Experiment gives unstrained Nb2O5 (phase not stated) a density of 4.47 g/cm³ (given as specific gravity). R-Nb2O5 (C2/m) (+2% biaxial strain in the (010) plane) was studied in DFT-HSE06, where its lattice constant a equals 13.09 Å, its lattice constant b equals 3.760 Å, its lattice constant c equals 4.046 Å, its density equals 4.433 g/cm³, its mean distance to the nearest neighbour equals 1.839 Å and its shortest distance from O to its first shell of neighbours equals 1.754 Å.
Within DFT-PBEsol, FePb (P6/mmm) (spins parallel) is found to have a lattice constant a of 5.379 Å, a lattice constant c of 4.583 Å, a density of 11.41 g/cm³ and a mean distance to the nearest neighbour of 2.716 Å.
orthorhombic Pd2Pt4Ge3 (Amm2, #38) (+1% strain applied along the [010] axis) was studied in DFT-r2SCAN, where its lattice constant a equals 3.587 Å, its lattice constant b equals 11.76 Å, its lattice constant c equals 6.569 Å, its density equals 14.51 g/cm³, its mean distance to the nearest neighbour equals 2.503 Å and its shortest distance from Ge to its first shell of neighbours equals 2.440 Å.
monoclinic Fe2CoNi8 (C2/m, #12) was studied in DFT-PBEsol, where its lattice constant a equals 12.53 Å, its lattice constant b equals 3.469 Å, its lattice constant c equals 5.516 Å, its density equals 9.198 g/cm³, its mean distance to the nearest neighbour equals 2.444 Å and its β of the conventional cell equals 105.4 °.
Within DFT-r2SCAN, V2WO8 (Cmm2) (+1% biaxial strain in the (001) plane) is found to have a lattice constant a of 3.730 Å, a lattice constant b of 19.46 Å, a density of 4.816 g/cm³, a mean distance to the nearest neighbour of 1.752 Å, a longest distance from V to its first shell of neighbours of 2.008 Å and a strain normal to the (001) plane of -1.034 %.
Within DFT-HSE06, Rb2Na2Pb4SbAs3 (Cm) (+2% biaxial strain in the (001) plane) is found to have a lattice constant a of 26.05 Å, a lattice constant b of 4.443 Å, a lattice constant c of 7.469 Å, a density of 5.603 g/cm³, a mean distance to the nearest neighbour of 2.965 Å and a shortest distance from Pb to its first shell of neighbours of 2.799 Å.
Experimentally, unstrained Zr3O (R-3c) has a = 5.63, c = 15.592 Å (diffraction). Within DFT-r2SCAN, rhombohedral Zr3O (R-3c, #167) ((11-20) plane strained biaxially by +1%) is found to have a lattice constant a of 5.686 Å, a lattice constant c of 15.74 Å, a density of 6.616 g/cm³, a mean distance to the nearest neighbour of 2.271 Å, a shortest distance from Zr to its first shell of neighbours of 2.263 Å and a longest distance from Zr to its first shell of neighbours of 2.296 Å.
Within HSE06+D3, monoclinic C6H6N2O4S (Cc, #9) is found to have a lattice constant a of 7.350 Å, a lattice constant b of 14.45 Å, a lattice constant c of 7.268 Å, a density of 1.743 g/cm³, a mean distance to the nearest neighbour of 1.179 Å and a β of the conventional cell of 93.51 °.
Within DFT-PBEsol, UPdCu4 (F-43m) is found to have a lattice constant a of 6.932 Å, a density of 11.94 g/cm³ and a mean distance to the nearest neighbour of 2.581 Å.
rhombohedral Sr2ZrPbO6 (R3, #146) was studied in DFT-PBEsol, where its lattice constant a equals 5.875 Å, its lattice constant c equals 14.27 Å, its density equals 6.653 g/cm³ and its mean distance to the nearest neighbour equals 2.168 Å.
Within DFT-r2SCAN, tetragonal Cu8Ge (I4/mmm, #139) ((001) plane strained biaxially by +0.5%) is found to have a lattice constant a of 7.653 Å, a lattice constant c of 3.659 Å, a density of 9.005 g/cm³, a mean distance to the nearest neighbour of 2.532 Å, a shortest distance from Ge to its first shell of neighbours of 2.569 Å and a longest distance from Ge to its first shell of neighbours of 2.581 Å.
monoclinic Mg3SnSi2O8 (C2/m, #12) ((100) plane strained biaxially by +1%) was studied in DFT-HSE06, where its lattice constant a equals 11.62 Å, its lattice constant b equals 5.885 Å, its lattice constant c equals 5.001 Å, its density equals 3.663 g/cm³, its mean distance to the nearest neighbour equals 1.785 Å and its shortest distance from O to its first shell of neighbours equals 1.627 Å.
Within DFT-PBEsol, tetragonal Fe2PtPdNi4 (P4/mmm, #123) is found to have a lattice constant a of 3.632 Å, a lattice constant c of 7.196 Å, a density of 11.33 g/cm³ and a mean distance to the nearest neighbour of 2.556 Å.
Within DFT-r2SCAN, trigonal Sc2Ti3N4 (P-3m1, #164) ((0001) plane strained biaxially by +2%) is found to have a lattice constant a of 3.132 Å, a lattice constant c of 12.33 Å, a density of 4.591 g/cm³, a mean distance to the nearest neighbour of 2.160 Å, a shortest distance from Ti to its first shell of neighbours of 2.119 Å and a longest distance from Ti to its first shell of neighbours of 2.156 Å.
Within DFT-HSE06, cubic PbTi2SnO6 (Fm-3m, #225) (under 2 GPa pressure) is found to have a lattice constant a of 7.802 Å, a density of 7.240 g/cm³, a mean distance to the nearest neighbour of 2.112 Å, a shortest distance from O to its first shell of neighbours of 1.950 Å, a longest distance from O to its first shell of neighbours of 1.950 Å and a change in volume of -1.000 %.
SnZnO2 (P21/m) (at 10 GPa) was studied in r2SCAN+D3(BJ), where its lattice constant a equals 4.586 Å, its lattice constant b equals 3.218 Å, its lattice constant c equals 7.084 Å, its density equals 6.915 g/cm³, its mean distance to the nearest neighbour equals 2.010 Å and its shortest distance from Sn to its first shell of neighbours equals 2.072 Å.
tetragonal La4SnPbGe4 (P4/m, #83) was studied in DFT-r2SCAN, where its lattice constant a equals 7.769 Å, its lattice constant c equals 4.461 Å, its density equals 7.228 g/cm³ and its mean distance to the nearest neighbour equals 2.900 Å.
Within DFT-r2SCAN, hexagonal Zr3CN2 (P-6m2, #187) is found to have a lattice constant a of 3.221 Å, a lattice constant c of 16.59 Å, a density of 6.988 g/cm³ and a mean distance to the nearest neighbour of 2.288 Å.
Within r2SCAN+D3(BJ), monoclinic Hf2TiTe6 (C2/m, #12) ((100) plane strained biaxially by +1%) is found to have a lattice constant a of 17.65 Å, a lattice constant b of 3.937 Å, a lattice constant c of 8.361 Å, a density of 7.031 g/cm³, a mean distance to the nearest neighbour of 2.826 Å and a shortest distance from Ti to its first shell of neighbours of 2.794 Å.
Within DFT-PBEsol, trigonal LaIrCoO6 (P312, #149) (under 8 GPa pressure) is found to have a lattice constant a of 5.000 Å, a lattice constant c of 4.955 Å, a density of 7.523 g/cm³, a mean distance to the nearest neighbour of 1.913 Å, a shortest distance from Ir to its first shell of neighbours of 1.930 Å and a longest distance from Ir to its first shell of neighbours of 1.930 Å.
Sb4Se3 (R-3m) (-3% biaxial strain in the (0001) plane) was studied in rev-vdW-DF2, where its lattice constant a equals 4.041 Å, its lattice constant c equals 41.07 Å, its density equals 6.207 g/cm³, its mean distance to the nearest neighbour equals 2.859 Å, its shortest distance from Sb to its first shell of neighbours equals 2.819 Å and its longest distance from Sb to its first shell of neighbours equals 2.994 Å.
In the lab, Cr2B3 (Cmcm) shows a = 3.026, b = 18.115, c = 2.954 Å (diffraction, on the paper's own axes). In the lab, unstrained Cr2B3 (Cmcm) shows a density of 5.6 g/cm³ (theoretical density). orthorhombic Cr2B3 (Cmcm, #63) (-0.5% strain applied along the [010] axis) was studied in DFT-r2SCAN, where its lattice constant a equals 2.917 Å, its lattice constant b equals 18.02 Å, its lattice constant c equals 2.939 Å, its density equals 5.865 g/cm³, its mean distance to the nearest neighbour equals 1.903 Å and its shortest distance from B to its first shell of neighbours equals 1.698 Å.
orthorhombic In7GaP2As6 (Pmm2, #25) ((001) plane strained biaxially by +1%) was studied in DFT-r2SCAN, where its lattice constant a equals 4.286 Å, its lattice constant b equals 8.577 Å, its lattice constant c equals 11.88 Å, its density equals 5.267 g/cm³, its mean distance to the nearest neighbour equals 2.566 Å and its shortest distance from As to its first shell of neighbours equals 2.486 Å.
In the lab, C4H10N2O4 (P212121) shows a = 5.593, b = 9.827, c = 11.808 Å (diffraction, on the paper's own axes). C4H10N2O4 (P212121) (at 2 GPa) was studied in r2SCAN+D3(BJ), where its lattice constant a equals 5.447 Å, its lattice constant b equals 9.544 Å, its lattice constant c equals 11.19 Å, its density equals 1.714 g/cm³, its mean distance to the nearest neighbour equals 1.091 Å and its shortest distance from C to its first shell of neighbours equals 1.090 Å.